Calculated properties

monoclinic MoCa2O5 (C2), under 6 GPa pressure by HSE (remark: without LO-TO splitting) => top optical phonon 861 cm⁻¹
orthorhombic TlHBr (Immm) by GGA-PBEsol (remark: without LO-TO splitting) => top optical phonon 4173 cm⁻¹
RbMgAuSe2 (Cmme) by PET-OMAD-S (machine-learned potential) (remark: without LO-TO splitting) => top optical phonon 325 cm⁻¹
rhombohedral Y2GaInN4 (R3m) by GGA-PBEsol (remark: without LO-TO splitting) => top optical phonon 644 cm⁻¹
tetragonal Ru2TbB2 (I4/mmm), uniaxially strained by -0.5% along [110] by GGA-PBEsol (remark: without LO-TO splitting) => top optical phonon 565 cm⁻¹
hexagonal Ir3Co2Ti3 (P-62m) by CHGNet 0.3.0 (machine-learned potential) (remark: without LO-TO splitting) => top optical phonon 235 cm⁻¹
monoclinic Cr2FeS4 (C2/m) by GGA-PBEsol (remark: without LO-TO splitting) => top optical phonon 450 cm⁻¹ [experiment: Cr2FeS4 (cubic spinel, Fd-3m): highest zone-centre phonon = 380 cm⁻¹ (single crystal, FIR reflectivity)]
hexagonal ZrHf5O6 (P-6), +1.5% [1-100]/[0001] shear strain by GGA-PBEsol (remark: without LO-TO splitting) => top optical phonon 551 cm⁻¹